formula & symmetry & system & measured & theory & remark & average volume per atom [Å3/atom] \\
\hline
CdZnF4 & Cmmm & -2% uniaxial strain along [100] & - & PBEsol & - & 13.3 \\
TaNbC2 & P-6m2 & - & - & PBEsol & - & 12.9 \\
ordered Hf0.5Ti0.5Ge & Amm2, #38 & +2% biaxial strain parallel to (001) & - & PET-OMAD-S (machine-learned potential) & - & 17.2 \\
ZnMnOS & P3m1, #156 & [0001] axis strained uniaxially by -1.5% & - & PBE & - & 16.7 \\
ordered Sr0.5Ca0.5MnBi2 & P4mm, #99 & [100] axis strained uniaxially by +1.2% & - & PBE & not the ground state & 29.0 \\
elemental ruthenium & - & at p = 2 GPa & Ru (P63/mmc) at ambient pressure: volume = 13.55 Å³/atom (diffraction) & GFN1-xTB (tight binding) & - & 13.9 \\
Al3YO6 & R3, #146 & - & - & PET-OMat-S (machine-learned potential) & - & 9.9 \\
ordered In0.75Ga0.25Sb0.25As0.75 & Pmm2, #25 & +1% biaxial strain parallel to (001) & - & PET-OMat-S+D3(BJ) (machine-learned potential) & - & 28.9 \\
ordered W0.5Mo0.5S2 & R3m, #160 & [11-20] axis strained uniaxially by +3% & - & GFN1-xTB (tight binding) & doubtful: it relaxed to a cell whose proportions differ from the given one's by over 8% & 17.5 \\
MoNbSe3Te & P3m1, #156 & -1.6% biaxial strain parallel to (0001) & - & PBE+D3(BJ) & - & 21.0 \\
ordered AlP0.2As0.6Sb0.2 & Imm2, #44 & +1.2% biaxial strain parallel to (001) & - & PET-OMat-S (machine-learned potential) & - & 24.5 \\
hcp zinc metal & - & [0001] axis strained uniaxially by -1% & unstrained Zn (P63/mmc): volume = 15.21 Å³/atom (diffraction) & PBE+D3(BJ) & - & 14.5 \\
ordered Hg0.5Zn0.5Se0.5Te0.25S0.25 & P3m1, #156 & - & - & PET-MAD-S 1.6 (machine-learned potential) & - & 26.5 \\
Nb3MoCo8 & P-4m2 & at 12 GPa & - & SevenNet-0 (machine-learned potential) & - & 12.1 \\
ordered KCl0.5Br0.5 & R-3m, #166 & [11-20] axis strained uniaxially by -1.5% & - & vdW-DF-cx & - & 33.6 \\
ordered InTe0.5S0.5 & R-3m, #166 & - & - & PBE & - & 26.8 \\
antifluorite diiridium phosphide & - & - & volume = 14.19 Å³/atom (diffraction) & LDA & - & 13.9 \\
Pb2Pd3Pt5Ge2 & Pmm2, #25 & at p = 4.5 GPa & - & PBE & - & 17.3 \\
V3TaO8 & Pmmm, #47 & - & - & PET-OMat-S (machine-learned potential) & - & 10.9 \\
barium sulphite & P21/m, #11 & - & - & PBEsol & - & 15.9 \\
Sn2Ag2Ni3Pd & Pm, #6 & - & - & PBE & - & 15.6 \\
NbLiS3 & R3c, #161 & -1.5% biaxial strain parallel to (0001) & - & PET-MAD-S 1.6 (machine-learned potential) & - & 19.0 \\
scandium sesquiselenide & R-3m, #166 & - & - & r2SCAN+rVV10 & - & 24.3 \\
ordered In0.25Ga0.75S & P3m1, #156 & - & - & PBE+D3(BJ) & - & 22.7 \\
gallium monophosphide & R-3m, #166 & - & GaP (F-43m): volume = 20.24 Å³/atom (diffraction) & r2SCAN & - & 20.3 \\
NiFeMg6O8 & Fm-3m, #225 & - & - & PBE & not the ground state & 9.6 \\
YO & F-43m & +2% biaxial strain in the (110) plane & - & PBEsol & - & 18.1 \\
ordered Sn0.5Si0.5O2 & P2, #3 & -0.8% biaxial strain parallel to (100) & - & PBEsol & - & 13.8 \\
ordered Ba0.5Sr0.5ZrO3 & Amm2, #38 & - & - & PBE & - & 14.8 \\
Al2PAs & Cm & +0.8% biaxial strain in the (001) plane & - & PBE & - & 22.5 \\
CaAl2Si2-type Cd2BaAs2 & - & - & - & PET-OMAD-S (machine-learned potential) & - & 26.8 \\
Sb8Te9 & R-3m & +2% uniaxial strain along [11-20] & unstrained Sb8Te9 (R-3m): volume = 31.85 Å³/atom (293 K, diffraction) & PBE+D3(BJ) & - & 31.5 \\